First-principles data

Compound; Symmetry; Theory; Remark; Volume [Å³ per atom]; measured
Hf6TaNbC8; C2/m, No. 12; DFT (r2SCAN); -; 12.1; -
AgCu3Co2Sb2; R3m, No. 160; MACE-MPA-0 (machine-learned potential); -; 16.1; -
Ga3AlP4; P3m1, No. 156; DFT (PBE); -; 20.9; -
ZnTe; P6422, No. 181; Stillinger-Weber (force field); doubtful: it relaxed to a cell whose proportions differ from the given one's by over 8%; 26.8; ZnTe (F-43m): volume 28.08 Å³/atom (diffraction)